Computed values

formula, space group, theory, "volume by a learned potential, on a structure that it relaxed and DFT didn't [Å³ per atom]", "formation energy by a learned potential, on a structure that it relaxed and DFT didn't [eV per atom]", "energy above rivals by a learned potential, on a structure that it relaxed and DFT didn't [meV per atom]", experiment
orthorhombic cadmium metagermanate (CdGeO3), "Pnma, orthorhombic", "a learned potential, on a structure that the potential relaxed and DFT didn't", 10.05, -1.696, 77, CdGeO3 (C2/c): volume 13.41 Å³/atom (diffraction)
rhombohedral Pt7Ag8Sn, "R-3m, rhombohedral", "a learned potential, on a structure that the potential relaxed and DFT didn't", 15.87, -0.093, 33, -
BaBi7Fe7ZrB16O48, P-1, "a learned potential, on a structure that the potential relaxed and DFT didn't", 10.90, -2.210, 67, -
rhombohedral Ge2Sb2Te3, "R-3m, rhombohedral", "a learned potential, on a structure that the potential relaxed and DFT didn't", 27.40, -0.026, 65, -
trigonal ReZn, "P-3m1, trigonal", "a learned potential, on a structure that the potential relaxed and DFT didn't", 14.51, 0.005, 41, -
HfTa3SbSe, P4mm, "a learned potential, on a structure that the potential relaxed and DFT didn't", 19.80, -0.524, 82, -
orthorhombic SmWN3, "Iba2, orthorhombic", "a learned potential, on a structure that the potential relaxed and DFT didn't", 13.76, -0.934, 62, -
CsPt10Sn2Te4, P4/mmm, "a learned potential, on a structure that the potential relaxed and DFT didn't", 23.24, -0.369, 87, -
tetragonal LaZrAl, "I4/mmm, tetragonal", "a learned potential, on a structure that the potential relaxed and DFT didn't", 26.69, -0.230, 124, -
tetragonal BaSrZr2Nb2Ge2O2, "P4/nmm, tetragonal", "a learned potential, on a structure that the potential relaxed and DFT didn't", 18.71, -1.559, 105, -
Ag8Nb6O19, I23, "a learned potential, on a structure that the potential relaxed and DFT didn't", 12.49, -1.810, 79, -
Zr5Ru4, Im-3m, "a learned potential, on a structure that the potential relaxed and DFT didn't", 17.68, -0.545, 85, -